Calculated properties

At the rev-vdW-DF2 level, Ca3LiF6 (R-3m, #166) shows an atomic volume of 15 A^3/atom. At the r2SCAN level, GaSr4Ge (Cm, #8) (no spin) shows an atomic volume of 39 A^3/atom. At the r2SCAN level, Rh2NbB2 (P3_1, #144) shows an atomic volume of 11 A^3/atom. According to r2SCAN, Li5Au5Zn6Al4 (I4) has an atomic volume of 15 A^3/atom. According to r2SCAN, Sn2K (P-3m1, #164) has an atomic volume of 37 A^3/atom. According to r2SCAN, WRa2O5 (Pna2_1, #33) has an atomic volume of 16 A^3/atom. According to r2SCAN, PbPt4Sb7 (R3, #146) has an atomic volume of 23 A^3/atom. According to r2SCAN, aluminum niobate (AlNbO4) (P2/c, #13) has an atomic volume of 10 A^3/atom. According to r2SCAN, Ca2SbO6H3 (P31m, #157) has an atomic volume of 12 A^3/atom. At the r2SCAN level, YRe2AlC (Cmcm) shows an atomic volume of 16 A^3/atom. At the r2SCAN level, D022 niobium trialuminide shows an atomic volume of 16 A^3/atom. At the r2SCAN level, RhNaCsH5 (Ama2, #40) shows an atomic volume of 18 A^3/atom. At the r2SCAN level, 1T-MnLi2O2 shows an atomic volume of 9 A^3/atom. Experiment gives MnLi2O2 (P-3m1) a volume of 9.38 Å³/atom (diffraction). According to r2SCAN, CdPt2Li (P4/mmm, #123) has an atomic volume of 15 A^3/atom. At the r2SCAN level, MoMgB4 (Cmmm, #65) shows an atomic volume of 10 A^3/atom. At the r2SCAN level, W7Ba5Na4O28 (P-4, #81) shows an atomic volume of 16 A^3/atom. According to r2SCAN, Nb4TaTe4 (P-1, #2) has an atomic volume of 23 A^3/atom. According to r2SCAN, KTh2V3O12 (C2/c) has an atomic volume of 15 A^3/atom. According to r2SCAN+rVV10, KCe(BO3)(TeO3) (R3) has an atomic volume of 16 A^3/atom. According to r2SCAN, SnNiAc (Pnma, #62) has an atomic volume of 24 A^3/atom. At the r2SCAN+rVV10 level, titanyl sulfate (TiO(SO4)) (Cc, #9) shows an atomic volume of 12 A^3/atom. Measurements on TiO(SO4) (Pnma) find a volume of 12.95 Å³/atom (298 K, diffraction). At the PBEsol level, Zr2Ge (I4/mcm, #140) shows an atomic volume of 19 A^3/atom. According to r2SCAN+rVV10, MgGe2Sb2S2 (P-3m1, #164) has an atomic volume of 26 A^3/atom. At the r2SCAN level, CoBe2As (P4/nmm) shows an atomic volume of 13 A^3/atom.